[r²SCAN+rVV10] TaPtRhZn in I-4m2, #119: cell volume per atom = 14.7 Å3/atom
[PET-OMAD-S (machine-learned potential)] In4NP2As in Pmm2, #25: cell volume per atom = 23.2 Å3/atom
[HSE06 hybrid DFT] Na2LiMoF6 in Fm-3m: cell volume per atom = 12.8 Å3/atom
[GGA-PBEsol] RbAsF4 in C2, #5: cell volume per atom = 18.9 Å3/atom
[r2SCAN meta-GGA] Ni3Sn-type Ti3In: cell volume per atom = 18.0 Å3/atom
[r2SCAN meta-GGA] Zr2TiAu in P4/mmm, #123, ε_biax = -0.8% in the (100) plane: cell volume per atom = 19.9 Å3/atom
[SevenNet-0 (machine-learned potential)] PbSnSSe in R3m, #160, ε_biax = -3% in the (0001) plane: cell volume per atom = 27.4 Å3/atom
[GGA-PBEsol] Co4Ga3Ge in P4/mmm, #123, uniaxial [110] strain of -0.5%: cell volume per atom = 11.6 Å3/atom
[r²SCAN+D3(BJ)] P2Se in P21/m, +1.5% biaxial strain in the (001) plane: cell volume per atom = 21.5 Å3/atom
[HISS] VGeP in P4/nmm: cell volume per atom = 13.6 Å3/atom
[PET-OMat-S (machine-learned potential)] delafossite AgAlO2 in R-3m, at 3 GPa: cell volume per atom = 11.1 Å3/atom; vs experiment: AgAlO2 (P63/mmc) at ambient pressure: volume 11.09 Å³/atom (diffraction)
[optB88-vdW] MgMoBr6 in R-3, #148: cell volume per atom = 27.3 Å3/atom